| Crystal | Space group | System | Theory | Remark | Result | lab value |
|---|---|---|---|---|---|---|
| MoGeSi | I4mm | +2.4% biaxial strain in the (001) plane | SCAN | doubtful | density of states within about 0.2 eV of the Fermi level 0.069 states/eV per atom | - |
| Y2In2AlGaN6 | Pm, monoclinic | - | MACE-MPA-0+D3(BJ) (machine-learned potential) | - | formation energy -0.73 eV per atom | - |
| M'-YTaO4 | - | [010] axis strained uniaxially by +2% | DFT-PBE | doubtful: the k-points may have missed a band edge, or a crossing of bands | electron effective mass 2.01 electron masses | - |
| GaBNP | Amm2, orthorhombic | - | r²SCAN+rVV10 | - | volume 15.7 Å³ per atom | - |
| ordered Ta0.5Nb0.5C | P-6m2, hexagonal | - | DFT-PBE | - | volume 11.6 Å³ per atom | - |
| B4 MgO | - | at the lattice parameters of ZnO | DFT-PBEsol | - | theoretical smallest direct gap 3.575 eV | unstrained MgO (rocksalt, Fm-3m): band gap 7.5 eV (direct) |
| Sn2ZrSe3Te3 | P3m1, trigonal | - | optB88-vdW | - | volume 29.5 Å³ per atom | - |
| MgZnSn2O6 | R3, rhombohedral | - | DFT-PBEsol | - | hole mass (harmonic mean over directions) 2.028 m_e; shear modulus (Hill average) 63.47 GPa; Young's modulus (Hill average) 167.6 GPa; elastic constant C11 289.1 GPa; elastic constant C12 135.8 GPa | - |
| TiSiO4 | Cmmm, orthorhombic | +0.8% equibiaxial strain in (010) | DFT-HSE06 | - | theoretical band gap 2.60 eV | - |
| fcc Pd | - | - | EAM (force field) | - | shear modulus (Hill average) 37.98 GPa; Young's modulus (Hill average) 107.0 GPa; elastic constant C11 218.5 GPa; elastic constant C12 185.0 GPa; elastic constant C44 65.00 GPa | shear modulus 43 GPa (polycrystal, coarse-grained, fully dense), Young's modulus 121 GPa, C11 227.1 GPa (single crystal, 300 K), C12 176.1 GPa (fcc), C44 71 GPa (single crystal) |
| HgS | P63mc, hexagonal | [11-20] axis strained uniaxially by +2% | SevenNet-l3i5 (machine-learned potential) | - | volume 27.2 Å³ per atom | unstrained HgS (F-43m): volume 25.05 Å³/atom (diffraction) |
| Au4In7Sb | Amm2, orthorhombic | [010] axis strained uniaxially by +1.5% | PET-OMAD-S (machine-learned potential) | - | volume 23.6 Å³ per atom | - |